Relaxed structures from a DFT study of Gd on As's site in As2Se3 (C2/m)

They can include metastable forms and reference structures, such as a clean host or a free molecule. Learned potentials proposed many of the starting structures, and made any amorphous part.

A periodic cell (As19GdSe30), relaxed in r2SCAN+rVV10 with forces of up to 0.15 eV/Å left:
50
Lattice="-0.8078 0 9.4708 6.8407 -9.333 0.0162 6.8407 9.333 0.0162" pbc="T T T"
Se 5.104 -5.514 0.323
Se 5.103 5.521 0.322
Se 4.966 -1.818 0.38
Se 11.98 0.002 0.384
Se 4.966 1.826 0.38
As 9.557 -3.8 1.269
As 9.693 0.003 1.335
As 9.558 3.807 1.271
As 2.593 -1.805 1.482
As 2.594 1.812 1.481
Se 7.113 -3.624 2.62
Se 7.114 3.632 2.622
Se 6.974 -7.332 2.717
Se 7.147 0.003 2.664
Se 6.974 7.339 2.721
Se 3.372 -3.731 3.204
Se 3.292 0.003 3.176
Se 3.372 3.737 3.201
Se 10.336 -1.868 3.276
Se 10.336 1.871 3.277
As 7.919 -5.526 4.026
As 7.919 5.532 4.029
As 8.057 -1.835 4.052
As 8.057 1.84 4.052
Gd 0.909 0.006 4.688
As 11.418 0.002 5.173
As 4.915 -5.56 5.365
As 4.82 -1.849 5.402
As 4.82 1.854 5.403
As 4.916 5.565 5.367
Se 2.529 -1.904 6.232
Se 2.531 1.912 6.232
Se 9.555 -3.689 6.323
Se 9.555 3.693 6.324
Se 9.383 0.003 6.388
Se 5.909 -7.528 6.548
Se 5.907 7.533 6.549
Se 5.844 -3.643 6.739
Se 5.774 0.002 6.733
Se 5.845 3.648 6.741
As 3.378 -3.732 8.23
As 10.287 -1.874 8.199
As 10.289 1.877 8.2
As 3.379 3.734 8.231
As 3.279 0.001 8.341
Se 8.006 -1.831 9.136
Se 8.008 1.835 9.137
Se 7.88 -5.52 9.167
Se 0.941 0.001 9.239
Se 7.88 5.522 9.167

A periodic cell (As19GdSe30, charge -2), relaxed in r2SCAN+rVV10 with forces of up to 0.25 eV/Å left:
50
Lattice="-0.8078 0 9.4708 6.8407 -9.333 0.0162 6.8407 9.333 0.0162" pbc="T T T"
Se 5.182 -5.495 0.208
Se 12.067 0.008 0.242
Se 5.182 5.503 0.212
Se 4.944 -1.8 0.36
Se 4.945 1.803 0.365
As 9.639 0.001 1.112
As 9.537 -3.812 1.236
As 9.533 3.814 1.236
As 2.549 -1.8 1.537
As 2.551 1.806 1.528
Se 6.962 -7.27 2.809
Se 7.15 -3.585 2.759
Se 7.117 0.001 2.791
Se 7.155 3.595 2.769
Se 6.965 7.276 2.816
Se 3.436 -3.752 3.167
Se 3.432 3.761 3.163
Se 10.394 -1.9 3.349
Se 3.137 0.005 3.268
Se 10.392 1.898 3.349
As 8.005 -5.547 4.163
As 7.975 -1.817 4.2
As 7.982 1.82 4.201
As 8.012 5.557 4.176
As 11.142 -0.002 4.639
Gd 0.668 0.007 4.86
As 4.738 -1.822 5.284
As 4.742 1.828 5.29
As 5.047 -5.562 5.357
As 5.057 5.568 5.359
Se 2.436 -1.922 6.191
Se 2.44 1.934 6.191
Se 9.602 -3.726 6.337
Se 9.464 0.001 6.346
Se 9.598 3.73 6.33
Se 6.033 -7.323 6.664
Se 5.789 -3.539 6.703
Se 5.656 0.002 6.693
Se 5.794 3.544 6.708
Se 6.036 7.33 6.663
As 10.482 -1.903 8.08
As 10.487 1.904 8.085
As 3.4 -3.773 8.156
As 3.402 3.781 8.158
As 3.257 0.001 8.386
Se 8.02 -1.797 9.112
Se 8.018 1.801 9.119
Se 7.819 -5.454 9.233
Se 7.817 5.456 9.236
Se 0.863 0.001 9.321

A periodic cell (As19GdSe30), relaxed in r2SCAN+rVV10 with forces of up to 0.12 eV/Å left:
50
Lattice="-0.8078 0 9.4708 6.8407 -9.333 0.0162 6.8407 9.333 0.0162" pbc="T T T"
Se 5.009 -5.655 0.325
Se 5.013 5.656 0.322
Se 11.842 -0.001 0.355
Se 5.124 -2.013 0.469
Se 5.126 2.012 0.464
As 9.501 -3.71 1.311
As 2.746 -1.852 1.341
As 9.526 0.001 1.286
As 2.745 1.852 1.339
As 9.497 3.71 1.313
Se 7.04 -3.788 2.689
Se 7.01 -0.002 2.656
Se 7.034 3.787 2.685
Se 7.107 -7.457 2.784
Se 7.103 7.458 2.784
Se 10.216 -1.857 3.203
Se 10.211 1.856 3.201
Se 3.436 -3.797 3.255
Se 3.47 -0.003 3.256
Se 3.443 3.794 3.255
As 7.968 -1.87 4.019
As 7.961 1.867 4.015
As 1.216 -0.001 4.119
As 8.054 -5.595 4.153
As 8.047 5.594 4.151
As 4.754 -1.954 5.292
As 4.756 1.952 5.294
As 4.809 -5.62 5.413
As 11.697 0.001 5.43
As 4.804 5.62 5.408
Se 2.539 -1.936 6.239
Se 2.541 1.934 6.24
Se 9.451 0.001 6.276
Se 9.439 -3.708 6.354
Se 9.442 3.707 6.357
Se 5.882 -0.003 6.482
Se 5.821 -3.739 6.706
Se 5.818 3.739 6.707
Se 5.804 -7.487 6.795
Se 5.802 7.488 6.79
Gd 3.532 -0.003 8.109
As 3.401 -3.805 8.242
As 10.18 -1.85 8.162
As 10.181 1.849 8.164
As 3.406 3.8 8.242
Se 7.903 -5.632 9.192
Se 7.843 -1.868 9.152
Se 7.843 1.861 9.151
Se 7.901 5.629 9.189
Se 0.971 -0.001 9.342

A periodic cell (As19GdSe30, charge +2), relaxed in r2SCAN+rVV10 with forces of up to 0.17 eV/Å left:
50
Lattice="-0.8078 0 9.4708 6.8407 -9.333 0.0162 6.8407 9.333 0.0162" pbc="T T T"
Se 5.073 -5.533 0.352
Se 5.075 5.535 0.354
Se 11.917 0.001 0.484
Se 5.091 -1.227 0.587
Se 5.092 1.216 0.58
As 2.561 1.748 1.35
As 9.557 -3.741 1.368
As 2.562 -1.746 1.353
As 9.58 0 1.374
As 9.552 3.74 1.363
Se 7.085 -3.637 2.617
Se 7.083 3.633 2.613
Se 6.998 -7.374 2.702
Se 6.995 7.374 2.703
Se 7.116 -0.003 2.871
Se 3.432 -3.772 3.146
Se 3.434 3.765 3.145
Se 3.185 -0.001 3.218
Se 10.325 -1.884 3.334
Se 10.322 1.878 3.328
As 8.025 -5.528 4.034
As 8.023 5.524 4.03
As 8.069 -1.889 4.122
As 0.965 -0.003 4.092
As 8.066 1.886 4.117
As 4.775 -1.97 5.226
As 4.783 1.964 5.236
As 4.929 -5.62 5.396
As 11.755 -0.001 5.414
As 4.933 5.618 5.398
Se 2.454 -2.03 6.002
Se 2.464 2.026 6.012
Se 9.561 -0.001 6.412
Se 9.535 -3.761 6.465
Se 9.533 3.758 6.462
Se 5.682 -0.007 6.559
Se 5.935 -7.447 6.733
Se 5.855 -3.676 6.652
Se 5.859 3.674 6.661
Se 5.938 7.445 6.73
Gd 3.076 -0.009 7.77
As 3.319 -3.927 8.177
As 3.324 3.924 8.177
As 10.291 -1.799 8.284
As 10.29 1.797 8.281
Se 7.877 -5.505 9.156
Se 7.971 -1.799 9.188
Se 7.969 1.791 9.189
Se 7.873 5.5 9.153
Se 0.715 -0.002 9.329

A periodic cell (As19GdSe30, charge -2), relaxed in r2SCAN+rVV10 with forces of up to 0.16 eV/Å left:
50
Lattice="-0.8078 0 9.4708 6.8407 -9.333 0.0162 6.8407 9.333 0.0162" pbc="T T T"
Se 4.944 -5.71 0.333
Se 4.871 5.66 0.348
Se 5.135 -2.081 0.444
Se 11.712 -0.052 0.377
Se 5.134 1.963 0.388
As 2.768 -1.868 1.241
As 9.365 -0.023 1.305
As 2.811 1.738 1.283
As 9.379 -3.781 1.353
As 9.474 3.789 1.397
Se 6.93 -3.837 2.737
Se 6.955 0.021 2.72
Se 7.048 3.785 2.738
Se 7.145 -7.511 2.77
Se 7.144 7.468 2.814
Se 10.071 -1.874 3.134
Se 10.219 1.834 3.119
Se 3.391 3.843 3.124
Se 3.469 -3.818 3.168
Se 3.554 -0.027 3.173
As 7.815 -1.884 4.044
As 8.017 1.879 4.042
As 8.036 -5.629 4.11
As 1.332 -0.03 4.09
As 8.123 5.627 4.155
As 4.9 2.219 5.274
As 11.668 -0.046 5.432
As 4.752 5.761 5.414
As 4.88 -5.765 5.458
As 5.2 -2.01 5.918
Se 2.768 -1.99 6.104
Se 9.393 -0.018 6.185
Se 2.668 1.913 6.22
Se 9.348 -3.71 6.31
Se 9.442 3.65 6.305
Se 6.128 0.603 6.46
Se 5.816 3.996 6.697
Se 5.813 -7.625 6.781
Se 5.77 7.508 6.81
Se 5.845 -4.154 6.972
Gd 3.835 -0.135 7.909
As 3.382 -3.882 8.221
As 10.024 -1.869 8.2
As 10.039 1.788 8.211
As 3.312 3.757 8.212
Se 7.862 -5.728 9.138
Se 7.717 -1.848 9.098
Se 7.766 1.879 9.135
Se 1.211 -0.048 9.153
Se 7.857 5.619 9.168

A periodic cell (As19GdSe30, charge -2), relaxed in r2SCAN+rVV10 with forces of up to 0.10 eV/Å left:
50
Lattice="-0.8078 0 9.4708 6.8407 -9.333 0.0162 6.8407 9.333 0.0162" pbc="T T T"
Se 5.035 -5.701 0.241
Se 11.877 -0.038 0.333
Se 5.164 1.913 0.347
Se 5.077 5.598 0.286
Se 5.142 -2.037 0.352
As 9.48 3.62 1.236
As 2.772 1.855 1.259
As 2.818 -1.909 1.367
As 9.613 -0.197 1.445
As 9.636 -3.616 1.461
Se 7.006 -3.86 2.571
Se 6.963 -0.071 2.593
Se 7.133 3.679 2.691
Se 7.21 -7.504 2.828
Se 7.263 7.402 2.933
Se 10.336 -1.904 3.068
Se 3.651 -0.067 3.234
Se 10.268 1.752 3.237
Se 3.535 3.798 3.238
Se 3.643 -3.805 3.329
As 7.974 1.786 3.975
As 8.112 -5.608 4.095
As 7.265 -1.972 4.113
As 1.439 -0.075 4.228
As 8.287 5.632 4.368
As 4.871 -2.005 4.963
As 4.859 1.894 5.278
As 4.838 -5.684 5.354
As 11.629 -0.042 5.437
As 4.773 5.59 5.411
Se 2.587 1.904 6.143
Se 2.224 -1.982 6.347
Se 9.393 -0.071 6.317
Se 9.454 3.636 6.28
Se 9.4 -3.742 6.377
Se 5.88 -0.011 6.482
Se 5.795 -3.776 6.599
Se 5.827 -7.563 6.75
Se 5.855 3.749 6.66
Se 5.725 7.45 6.808
Gd 3.433 -0.077 7.996
As 3.355 -3.811 8.104
As 10.15 -1.875 8.123
As 10.195 1.777 8.222
As 3.414 3.789 8.254
Se 7.941 -5.764 9.15
Se 7.864 1.903 9.138
Se 7.848 -1.909 9.2
Se 7.908 5.569 9.239
Se 0.99 -0.076 9.405

A periodic cell (As39GdSe60), relaxed in r2SCAN+rVV10:
100
Lattice="-13.6814 0 -0.0324 -6.0329 9.333 -9.487 -6.0329 -9.333 -9.487" pbc="T T T"
Se -13.894 0 -18.68
As -16.229 0.004 -17.703
Se -18.683 0.002 -16.285
Se -11.837 -1.863 -16.237
Se -11.838 1.865 -16.239
Se -22.271 0.002 -15.854
Se -15.438 -1.853 -15.838
Se -15.441 1.858 -15.839
As -10.846 -3.755 -14.883
As -17.671 -1.858 -14.909
As -10.821 0.001 -14.869
As -17.674 1.86 -14.91
As -10.848 3.755 -14.886
As -20.98 -1.943 -13.762
As -20.976 1.946 -13.762
As -14.101 -3.733 -13.627
As -14.045 0 -13.597
As -14.1 3.732 -13.625
Se -9.502 -1.925 -12.758
Se -9.495 1.923 -12.759
Se -9.508 -5.614 -12.671
Se -16.332 -3.712 -12.678
Se -16.295 0 -12.702
Se -16.331 3.71 -12.676
Se -9.511 5.612 -12.67
Se -19.837 0.001 -12.501
Se -13.105 -5.596 -12.259
Se -19.934 -3.747 -12.335
Se -19.931 3.749 -12.333
Se -13.104 5.595 -12.258
Se -13.079 -1.867 -12.224
Se -13.078 1.866 -12.223
Gd -8.53 -0.001 -10.884
As -8.745 -7.481 -10.823
As -15.565 -5.591 -10.831
As -8.691 -3.789 -10.753
As -15.55 -1.862 -10.827
As -15.549 1.858 -10.827
As -8.689 3.785 -10.753
As -15.563 5.586 -10.831
As -8.747 7.478 -10.824
Se -17.905 -5.6 -9.862
Se -17.903 -1.865 -9.883
Se -17.901 1.866 -9.882
Se -17.903 5.6 -9.862
Se -11.078 -7.46 -9.827
Se -11.04 -3.723 -9.827
Se -11.038 3.726 -9.826
Se -11.079 7.462 -9.825
Se -11.125 0.001 -9.71
Se -14.699 -7.466 -9.206
Se -7.854 -5.645 -9.187
Se -14.701 -3.732 -9.19
Se -14.712 -0.001 -9.161
Se -14.7 3.731 -9.191
Se -7.854 5.645 -9.188
Se -14.698 7.465 -9.206
Se -7.802 -2.017 -9.053
Se -7.801 2.015 -9.053
As -17.037 -7.458 -8.231
As -10.199 -5.605 -8.172
As -17.048 -3.711 -8.239
As -10.182 -1.845 -8.195
As -17.043 0.001 -8.231
As -10.185 1.85 -8.193
As -17.047 3.715 -8.238
As -10.197 5.611 -8.171
As -17.035 7.463 -8.23
Se -12.641 -5.602 -6.783
Se -5.821 -3.745 -6.766
Se -5.849 0 -6.755
Se -5.82 3.746 -6.766
Se -12.639 5.606 -6.782
Se -12.648 -1.877 -6.725
Se -12.648 1.882 -6.724
Se -16.252 -5.574 -6.365
Se -16.277 -1.857 -6.37
Se -16.275 1.857 -6.369
Se -16.249 5.575 -6.363
Se -9.426 -3.766 -6.269
Se -9.4 0.001 -6.315
Se -9.425 3.767 -6.268
As -11.654 -3.742 -5.356
As -4.831 -1.863 -5.394
As -11.642 0.001 -5.375
As -4.828 1.863 -5.394
As -11.653 3.745 -5.354
As -14.931 -3.707 -4.162
As -14.926 0 -4.153
As -14.929 3.706 -4.163
As -8.085 -1.874 -4.148
As -8.086 1.874 -4.148
Se -10.318 -1.876 -3.205
Se -3.494 -0.001 -3.206
Se -10.319 1.873 -3.205
Se -13.924 -1.856 -2.778
Se -7.084 -0.001 -2.773
Se -13.922 1.853 -2.778
As -9.528 -0.003 -1.345
Se -11.87 -0.001 -0.355

A periodic cell (As39GdSe60, charge -2), relaxed in r2SCAN+rVV10:
100
Lattice="-13.6814 0 -0.0324 -6.0329 9.333 -9.487 -6.0329 -9.333 -9.487" pbc="T T T"
Se -13.856 0.004 -18.749
As -16.13 -0.104 -17.543
Se -11.765 -1.862 -16.259
Se -18.693 0.008 -16.287
Se -11.851 1.858 -16.251
Se -15.281 -1.845 -15.975
Se -22.266 0.015 -15.898
Se -15.408 1.817 -15.768
As -10.811 0.011 -14.901
As -17.643 1.857 -14.885
As -10.87 3.753 -14.904
As -10.728 -3.749 -14.796
As -18.156 -1.871 -14.762
As -20.536 -1.865 -13.907
As -20.985 1.96 -13.784
As -14.13 -3.74 -13.608
As -14.074 0.005 -13.567
As -14.112 3.727 -13.628
Se -9.559 -5.6 -12.808
Se -9.515 1.912 -12.829
Se -16.354 -3.701 -12.66
Se -16.312 -0.005 -12.662
Se -16.338 3.698 -12.669
Se -9.547 5.611 -12.703
Se -9.733 -1.916 -12.63
Se -19.823 0.066 -12.455
Se -19.978 -3.72 -12.355
Se -19.947 3.754 -12.355
Se -13.1 -5.584 -12.275
Se -13.103 5.589 -12.283
Se -13.071 1.857 -12.232
Se -13.151 -1.866 -12.142
As -8.882 -3.58 -11.025
Gd -8.632 -0.019 -10.923
As -15.589 -5.575 -10.834
As -15.534 -1.85 -10.843
As -15.562 1.858 -10.818
As -15.528 5.589 -10.801
As -8.758 7.473 -10.842
As -8.725 -7.464 -10.743
As -8.73 3.788 -10.744
Se -17.919 -5.606 -9.905
Se -17.955 -1.856 -9.869
Se -17.903 1.887 -9.878
Se -17.891 5.594 -9.85
Se -11.075 -7.393 -9.827
Se -11.056 3.659 -9.832
Se -11.05 7.459 -9.762
Se -11.121 -3.718 -9.748
Se -11.164 0.006 -9.626
Se -7.804 5.639 -9.275
Se -14.695 -7.456 -9.198
Se -7.858 -5.679 -9.234
Se -14.727 -3.735 -9.178
Se -7.841 -2.036 -9.152
Se -14.725 -0.013 -9.15
Se -14.673 3.732 -9.174
Se -14.663 7.471 -9.225
Se -7.81 2.017 -9.112
As -10.174 -5.624 -8.281
As -17.09 -3.697 -8.265
As -17.08 -0.021 -8.25
As -17.02 -7.468 -8.245
As -10.174 -1.866 -8.165
As -10.213 1.892 -8.235
As -17.027 3.74 -8.204
As -17.067 7.474 -8.218
As -10.087 5.754 -8.024
Se -5.853 -3.746 -6.771
Se -5.855 -0.006 -6.756
Se -12.625 5.587 -6.791
Se -12.638 -5.621 -6.739
Se -12.628 -1.888 -6.691
Se -12.604 1.903 -6.686
Se -5.77 3.748 -6.725
Se -16.272 -5.575 -6.383
Se -16.296 -1.875 -6.413
Se -16.252 1.847 -6.369
Se -16.188 5.609 -6.384
Se -9.36 -0.008 -6.261
Se -9.383 -3.763 -6.213
Se -9.353 3.8 -6.218
As -4.835 -1.854 -5.394
As -4.803 1.863 -5.376
As -11.626 -3.766 -5.343
As -11.593 0.001 -5.343
As -11.582 3.759 -5.318
As -14.969 3.732 -4.253
As -14.958 -3.706 -4.171
As -8.134 -1.891 -4.199
As -14.971 0.014 -4.191
As -8.083 1.866 -4.162
Se -3.527 -0.015 -3.266
Se -10.331 -1.877 -3.173
Se -10.318 1.879 -3.22
Se -13.936 -1.848 -2.819
Se -7.088 -0.004 -2.799
Se -13.952 1.883 -2.849
As -9.5 -0.026 -1.346
Se -11.865 -0.011 -0.377

A periodic cell (As19GdSe30, charge -2), relaxed in r2SCAN+rVV10 with forces of up to 0.16 eV/Å left:
50
Lattice="-0.8078 0 9.4708 6.8407 -9.333 0.0162 6.8407 9.333 0.0162" pbc="T T T"
Se 5.009 -5.648 0.234
Se 4.998 5.669 0.24
Se 5.148 2.015 0.312
Se 11.84 -0.061 0.384
Se 5.136 -1.926 0.494
As 9.43 -3.67 1.257
As 2.83 -1.881 1.288
As 9.546 0.052 1.291
As 2.825 1.87 1.342
As 9.519 3.77 1.366
Se 7.124 3.763 2.613
Se 7.004 -3.773 2.741
Se 7.015 0.03 2.73
Se 7.135 -7.459 2.837
Se 7.065 7.458 2.852
Se 3.452 -3.815 3.172
Se 10.27 1.87 3.156
Se 10.213 -1.865 3.259
Se 3.498 0.018 3.263
Se 3.818 3.822 3.319
As 8.014 1.874 4.024
As 7.986 -1.849 4.072
As 8.072 5.584 4.112
As 1.26 -0.021 4.162
As 7.795 -5.596 4.327
As 4.511 2.209 4.949
As 5.398 -5.648 5.217
As 4.567 5.627 5.244
As 4.9 -1.939 5.389
As 11.629 0.011 5.417
Se 2.561 -1.965 6.161
Se 9.365 0.053 6.222
Se 2.441 1.934 6.225
Se 9.273 -3.687 6.345
Se 9.262 3.706 6.503
Se 5.664 3.834 6.546
Se 5.93 -0.195 6.61
Se 5.812 -7.506 6.765
Se 5.842 -3.818 6.758
Se 5.688 7.559 6.811
Gd 3.561 -0.059 8.035
As 3.288 -3.954 8.061
As 10.061 1.964 8.051
As 3.382 3.821 8.13
As 10.225 -1.809 8.193
Se 7.877 -5.613 9.212
Se 7.777 -1.92 9.24
Se 7.802 1.802 9.185
Se 7.857 5.666 9.215
Se 1.032 0.072 9.364

A periodic cell (As39GdSe60, charge -2), relaxed in r2SCAN+rVV10:
100
Lattice="-13.6814 0 -0.0324 -6.0329 9.333 -9.487 -6.0329 -9.333 -9.487" pbc="T T T"
Se -13.853 -0.016 -18.655
As -16.185 -0.009 -17.681
Se -18.646 -0.014 -16.28
Se -11.821 -1.873 -16.203
Se -11.788 1.854 -16.184
Se -15.406 -1.881 -15.844
Se -22.246 -0.048 -15.809
Se -15.406 1.838 -15.836
As -10.828 -3.772 -14.904
As -17.636 -1.887 -14.917
As -17.63 1.83 -14.906
As -10.772 -0.021 -14.809
As -11.179 3.756 -14.67
As -21.169 2.161 -14.093
As -13.552 3.704 -13.771
As -14.122 -3.769 -13.639
As -20.789 -1.968 -13.633
As -14.056 0 -13.593
Se -9.4 -1.976 -12.78
Se -16.314 -0.018 -12.751
Se -9.536 1.922 -12.772
Se -16.326 -3.741 -12.694
Se -9.451 -5.636 -12.635
Se -16.465 3.704 -12.563
Se -9.563 5.644 -12.645
Se -20.026 3.799 -12.504
Se -19.711 -0.218 -12.391
Se -13.096 -5.626 -12.284
Se -19.857 -3.872 -12.264
Se -13.104 -1.868 -12.199
Se -13.051 1.845 -12.201
Se -13.099 5.592 -12.234
Gd -8.435 -0.027 -10.968
As -15.668 1.967 -10.983
As -15.682 5.459 -10.995
As -8.673 3.779 -10.853
As -8.695 -7.484 -10.775
As -15.558 -5.621 -10.833
As -15.468 -1.854 -10.769
As -8.729 7.471 -10.827
As -8.639 -3.847 -10.731
Se -17.957 1.791 -9.879
Se -11.035 -7.477 -9.807
Se -17.851 -5.638 -9.784
Se -11 -3.769 -9.828
Se -17.89 -1.975 -9.815
Se -11.064 -0.017 -9.759
Se -11.032 3.715 -9.844
Se -17.96 5.634 -9.849
Se -11.065 7.456 -9.808
Se -14.766 3.718 -9.25
Se -14.63 -7.492 -9.233
Se -7.761 -5.671 -9.19
Se -14.661 -3.734 -9.225
Se -7.839 5.628 -9.23
Se -14.69 7.499 -9.182
Se -14.703 -0.054 -9.143
Se -7.794 2.005 -9.115
Se -7.784 -2.006 -9.037
As -17.018 0.047 -8.26
As -10.162 1.827 -8.267
As -17.073 3.74 -8.254
As -17.017 7.439 -8.264
As -17.036 -3.685 -8.236
As -10.14 -1.866 -8.206
As -10.178 5.587 -8.201
As -16.914 -7.449 -8.081
As -10.169 -5.617 -8.13
Se -12.523 -5.63 -6.867
Se -12.628 1.875 -6.753
Se -5.866 3.74 -6.757
Se -12.603 5.57 -6.789
Se -5.849 -3.744 -6.731
Se -12.651 -1.897 -6.732
Se -5.864 -0.001 -6.75
Se -16.304 1.857 -6.422
Se -16.263 5.516 -6.431
Se -15.911 -5.597 -6.303
Se -9.419 -3.762 -6.294
Se -16.297 -1.843 -6.323
Se -9.402 -0.019 -6.331
Se -9.379 3.74 -6.288
As -11.635 -3.739 -5.379
As -4.836 -1.85 -5.373
As -11.643 0 -5.409
As -4.848 1.858 -5.421
As -11.595 3.718 -5.361
As -15.027 -3.66 -4.255
As -8.121 -1.906 -4.152
As -14.907 -0.004 -4.13
As -8.105 1.841 -4.145
As -14.861 3.668 -4.112
Se -10.354 -1.9 -3.235
Se -3.477 0.019 -3.195
Se -10.321 1.861 -3.22
Se -13.942 -1.831 -2.775
Se -7.098 -0.048 -2.769
Se -13.88 1.823 -2.752
As -9.481 -0.039 -1.254
Se -11.841 0.052 -0.258

A periodic cell (As19GdSe30, charge -2), relaxed in r2SCAN+rVV10 with forces of up to 0.13 eV/Å left:
50
Lattice="-0.8078 0 9.4708 6.8407 -9.333 0.0162 6.8407 9.333 0.0162" pbc="T T T"
Se 4.954 -5.669 0.312
Se 4.882 5.685 0.327
Se 5.126 -2.039 0.415
Se 11.723 -0.02 0.362
Se 5.125 1.98 0.357
As 2.762 -1.838 1.219
As 9.388 -3.754 1.328
As 9.377 0.006 1.284
As 2.805 1.766 1.256
As 9.475 3.813 1.382
Se 7.138 -7.475 2.743
Se 6.932 -3.803 2.701
Se 6.955 0.044 2.689
Se 7.05 3.803 2.696
Se 7.141 7.5 2.796
Se 3.467 -3.785 3.146
Se 10.072 -1.843 3.12
Se 3.548 0.005 3.143
Se 10.217 1.863 3.106
Se 3.388 3.866 3.102
As 7.815 -1.854 4.017
As 8.005 1.913 4.009
As 8.028 -5.598 4.08
As 1.328 0.001 4.072
As 8.124 5.66 4.137
As 4.91 2.229 5.261
As 4.886 -5.729 5.441
As 11.683 -0.012 5.415
As 4.76 5.798 5.385
As 5.148 -1.988 5.866
Se 2.718 -1.962 6.071
Se 9.409 0.016 6.177
Se 2.666 1.947 6.188
Se 9.358 -3.676 6.291
Se 9.45 3.676 6.284
Se 6.14 0.646 6.476
Se 5.816 4.027 6.666
Se 5.821 -7.586 6.767
Se 5.782 7.538 6.788
Se 5.835 -4.093 6.944
Gd 3.815 -0.108 7.867
As 3.374 -3.857 8.212
As 10.029 -1.84 8.171
As 10.051 1.815 8.2
As 3.321 3.79 8.196
Se 7.864 -5.684 9.111
Se 7.727 -1.816 9.073
Se 1.193 -0.02 9.131
Se 7.777 1.908 9.122
Se 7.852 5.639 9.153

A periodic cell (As39GdSe60, charge -2), relaxed in r2SCAN+rVV10:
100
Lattice="-13.6814 0 -0.0324 -6.0329 9.333 -9.487 -6.0329 -9.333 -9.487" pbc="T T T"
Se -13.939 -0.02 -18.652
As -16.286 -0.028 -17.64
Se -11.8 -1.845 -16.161
Se -18.694 0.013 -16.237
Se -11.829 1.86 -16.217
Se -22.242 0.01 -15.859
Se -15.413 1.849 -15.877
Se -15.546 -1.887 -15.826
As -17.81 -1.869 -14.85
As -17.601 1.855 -14.858
As -10.884 3.755 -14.889
As -10.78 -3.709 -14.818
As -10.74 -0.031 -14.804
As -20.785 2.162 -13.685
As -14.149 -3.753 -13.631
As -14.01 -0.015 -13.592
As -14.122 3.718 -13.598
As -20.765 -2.012 -13.2
Se -9.506 -1.996 -12.902
Se -16.266 0.009 -12.752
Se -9.369 1.924 -12.753
Se -9.54 -5.667 -12.683
Se -16.377 -3.719 -12.687
Se -16.354 3.706 -12.668
Se -9.571 5.636 -12.665
Se -19.499 0.672 -12.403
Se -13.145 -5.608 -12.282
Se -19.943 4.023 -12.288
Se -13.143 5.598 -12.251
Se -13.093 -1.899 -12.227
Se -13.064 1.865 -12.223
Se -19.991 -4.065 -12.105
Gd -8.227 -0.154 -11.116
As -8.838 -7.549 -10.794
As -15.632 -5.631 -10.81
As -8.735 -3.878 -10.771
As -15.621 -1.867 -10.845
As -15.572 1.887 -10.773
As -8.723 3.767 -10.788
As -15.601 5.589 -10.791
As -8.814 7.464 -10.772
Se -17.96 -1.821 -9.957
Se -17.947 -5.657 -9.856
Se -10.956 -0.049 -9.879
Se -11.054 3.673 -9.859
Se -11.142 -7.489 -9.811
Se -11.114 -3.76 -9.814
Se -17.89 1.921 -9.839
Se -17.926 5.607 -9.804
Se -11.126 7.441 -9.794
Se -14.722 -7.475 -9.201
Se -7.929 -5.665 -9.185
Se -14.788 -3.734 -9.181
Se -14.753 -0.017 -9.156
Se -7.81 1.956 -9.156
Se -14.697 3.749 -9.173
Se -14.714 7.466 -9.197
Se -7.906 5.647 -9.143
Se -7.827 -2.062 -9.047
As -10.19 -1.852 -8.284
As -17.103 0.019 -8.262
As -10.151 1.771 -8.329
As -17.065 -7.504 -8.156
As -10.266 -5.596 -8.162
As -17.129 -3.747 -8.248
As -17.044 7.46 -8.17
As -17.063 3.758 -8.139
As -10.225 5.582 -8.129
Se -5.918 -3.78 -6.765
Se -12.711 -1.878 -6.768
Se -5.929 -0.02 -6.836
Se -12.682 1.847 -6.803
Se -5.825 3.712 -6.811
Se -12.695 5.585 -6.753
Se -12.659 -5.621 -6.739
Se -16.321 -5.519 -6.438
Se -16.391 -1.867 -6.403
Se -16.342 1.832 -6.357
Se -16.24 5.589 -6.373
Se -9.477 -3.769 -6.288
Se -9.441 -0.03 -6.329
Se -9.442 3.73 -6.297
As -4.939 -1.867 -5.457
As -4.931 1.86 -5.468
As -11.701 -3.718 -5.386
As -11.688 -0.012 -5.443
As -11.682 3.691 -5.411
As -15.006 -0.031 -4.151
As -14.981 -3.575 -4.14
As -8.153 -1.884 -4.141
As -8.138 1.852 -4.145
As -14.922 3.592 -4.125
Se -10.366 -1.879 -3.186
Se -3.57 -0.025 -3.186
Se -10.36 1.857 -3.195
Se -13.96 -1.795 -2.757
Se -7.135 -0.016 -2.783
Se -13.974 1.747 -2.783
As -9.583 -0.01 -1.315
Se -11.909 -0.017 -0.321

A periodic cell (As19GdSe30), relaxed in HSE06:
50
Lattice="-0.8078 0 9.4708 6.8407 -9.333 0.0162 6.8407 9.333 0.0162" pbc="T T T"
Se 4.988 -5.658 0.312
Se 11.818 0 0.349
Se 4.991 5.658 0.308
Se 5.103 -2.024 0.456
Se 5.104 2.025 0.45
As 9.519 -3.696 1.331
As 2.761 -1.86 1.347
As 9.536 0.001 1.292
As 2.76 1.862 1.346
As 9.516 3.698 1.331
Se 7.059 -3.759 2.69
Se 7.026 -0.001 2.664
Se 7.054 3.758 2.688
Se 7.129 -7.451 2.81
Se 7.125 7.45 2.812
Se 10.221 -1.846 3.201
Se 3.482 -0.003 3.241
Se 10.218 1.844 3.198
Se 3.439 -3.814 3.262
Se 3.444 3.809 3.263
As 7.981 -1.859 4.012
As 7.977 1.857 4.009
As 8.063 -5.576 4.145
As 1.247 -0.001 4.119
As 8.058 5.574 4.143
As 4.743 -1.961 5.268
As 4.745 1.958 5.269
As 4.79 -5.626 5.413
As 4.787 5.626 5.41
As 11.682 0 5.45
Se 2.543 -1.939 6.219
Se 2.545 1.937 6.22
Se 9.444 0 6.293
Se 9.43 -3.696 6.36
Se 9.433 3.696 6.363
Se 5.849 -0.004 6.457
Se 5.792 -3.745 6.675
Se 5.789 3.743 6.676
Se 5.787 -7.483 6.78
Se 5.786 7.483 6.778
Gd 3.509 -0.002 8.079
As 3.388 -3.813 8.248
As 10.165 -1.843 8.165
As 10.165 1.841 8.166
As 3.391 3.809 8.248
Se 7.925 -5.624 9.217
Se 7.868 -1.87 9.174
Se 7.868 1.864 9.173
Se 7.925 5.62 9.214
Se 0.998 -0.001 9.384
